Calculated properties

At the DFT (PBEsol) level, ordered Sn$_{0.5}$Si$_{0.5}$O$_{2}$ (No. 109) shows a bulk elastic modulus of 216 GPa.

At the DFT (PBE) level, Ag$_{3}$Pd (No. 221) shows a bulk elastic modulus of 107 GPa.

According to PET-OMAD-S+D3(BJ) (machine-learned potential), ordered In$_{0.5}$Al$_{0.125}$Ga$_{0.375}$S$_{0.375}$Se$_{0.625}$ (No. 6) has a bulk elastic modulus of 37 GPa.

According to MACE-MPA-0 (machine-learned potential), Ag2Ni3Sn2 (C2/m) has a bulk elastic modulus of 73 GPa.

At the DFT-LDA level, In2BrI (Amm2) shows a bulk elastic modulus of 25 GPa.

According to PET-OMAD-S (machine-learned potential), Sc3In2N5 (C2/m) has a bulk elastic modulus of 184 GPa.

According to PET-OMat-S (machine-learned potential), AsB$_{6}$N$_{3}$P$_{2}$ (No. 157) has a bulk elastic modulus of 200 GPa.

According to MACE-MPA-0 (machine-learned potential), Cu$_{2}$InO$_{4}$Sc (No. 164) has a bulk elastic modulus of 123 GPa.

According to PET-OMAD-S (machine-learned potential), ordered Na$_{0.5}$Li$_{0.5}$GeSiN$_{3}$ (No. 8) has a bulk elastic modulus of 150 GPa.

At the AM05 level, ordered Cd$_{0.5}$Hg$_{0.5}$Te (No. 115) shows a bulk elastic modulus of 39 GPa.

At the MEAM (force field) level, FePd (No. 194) shows a bulk elastic modulus of 170 GPa.

According to SevenNet-l3i5 (machine-learned potential), AuAg9In2 (P4/mmm) has a bulk elastic modulus of 85 GPa.

At the PET-MAD-S 1.6 (machine-learned potential) level, GeSeSn$_{2}$Te$_{2}$ (No. 156) shows a bulk elastic modulus of 28 GPa.

At the MACE-MPA-0 (machine-learned potential) level, CGeO$_{4}$ (No. 1) shows a bulk elastic modulus of 49 GPa.

According to PET-OMAD-S (machine-learned potential), ScVSi2 (Pmn21) has a bulk elastic modulus of 134 GPa.

At the PET-OMat-S (machine-learned potential) level, Hg$_{3}$PbS$_{4}$ (No. 221) shows a bulk elastic modulus of 62 GPa.

According to PET-MAD-S 1.6 (machine-learned potential), AlF$_{9}$In$_{2}$ (No. 164) has a bulk elastic modulus of 108 GPa.

At the PET-OMat-S (machine-learned potential) level, Al$_{2}$As$_{3}$Ga$_{6}$In$_{4}$Sb$_{9}$ (No. 8) shows a bulk elastic modulus of 45 GPa.

According to MACE-MPA-0 (machine-learned potential), As$_{2}$NbP$_{4}$Ta$_{5}$ (No. 8) has a bulk elastic modulus of 207 GPa.

According to MACE-MPA-0 (machine-learned potential), Cu3In2AlO6 (C2/m) has a bulk elastic modulus of 128 GPa.

According to MACE-MPA-0 (machine-learned potential), LuO$_{6}$Y$_{3}$ (No. 8) has a bulk elastic modulus of 148 GPa.

At the MACE-MPA-0 (machine-learned potential) level, Al$_{8}$InPb$_{3}$ (No. 164) shows a bulk elastic modulus of 44 GPa.

At the PET-OMat-S (machine-learned potential) level, Au3Y3SeS5 (R3) shows a bulk elastic modulus of 46 GPa.

According to vdW-DF-C09, Ba$_{6}$BiN$_{2}$Sb (No. 187) has a bulk elastic modulus of 34 GPa.

According to DFT (PBE), AlCNbTi (No. 186) has a bulk elastic modulus of 159 GPa. In the lab, AlCNbTi (alloy, P63/mmc) shows a bulk modulus of 183 GPa (synchrotron XRD in diamond anvil cell).

According to PET-OMat-S (machine-learned potential), Ta2VC3 (I4/mmm) has a bulk elastic modulus of 304 GPa.

At the SevenNet-l3i5 (machine-learned potential) level, AuCu$_{3}$Pb$_{2}$Zr$_{3}$ (No. 189) shows a bulk elastic modulus of 92 GPa.

At the PET-OMAD-S (machine-learned potential) level, Ba2SnGe5 (Amm2) shows a bulk elastic modulus of 36 GPa.

At the MACE-MPA-0 (machine-learned potential) level, AgW$_{2}$ (No. 69) shows a bulk elastic modulus of 155 GPa.

According to MACE-MPA-0 (machine-learned potential), AlAsGaInSb$_{2}$ (No. 8) has a bulk elastic modulus of 50 GPa.

At the PET-OMAD-S (machine-learned potential) level, ordered Hf$_{0.5}$Zr$_{0.5}$RuSb (No. 160) shows a bulk elastic modulus of 137 GPa.

At the PBE+D3(BJ) level, InGaSe2 (P-3m1) shows a bulk elastic modulus of 28 GPa.